- delta-MoN [P63mc]: revTPSS lattice constant a 5.699 Å, lattice constant c 5.668 Å; vs experiment: a = 5.737, c = 5.619 Å (powder, neutron diffraction)
- rutile TiO2 [P42/mnm]: r2SCAN formation energy -3.33 eV per atom; vs experiment: formation enthalpy = -943.9 kJ/mol (298 K, CODATA review of thermochemical data)
- ZrCuRbS3 [Cmcm]: HSEsol computed band gap 1.45 eV; vs experiment: band gap = 1.44 eV (diffuse reflectance)
- jeppeite (Ti6K2O13) [C2/m], based on the r2SCAN crystal structure: r²SCAN0 computed band gap 5.55 eV; vs experiment: band gap = 3.5 eV (powder)
- Ti2CS MAX phase: PBE bulk modulus 180 GPa; vs experiment: bulk modulus = 140 GPa (hexagonal MAX phase, polycrystal, 298 K, sound velocities)
- perovskite TiYO3: PBEsol, at 300 K with vibrations, on the crystal relaxed again in that volume 11.4 Å³ per atom; vs experiment: volume = 11.55 Å³/atom (293 K, diffraction)
- α-NbO2: revTPSS bulk modulus 224 GPa; vs experiment: bulk modulus = 235.8 GPa (tetragonal, 298 K, adiabatic, Hill average from single-crystal constants, ultrasonic pulse)
- half-Heusler NiDySb: PBEsol lattice constant a 6.255 Å; vs experiment: a = 6.298 Å (powder)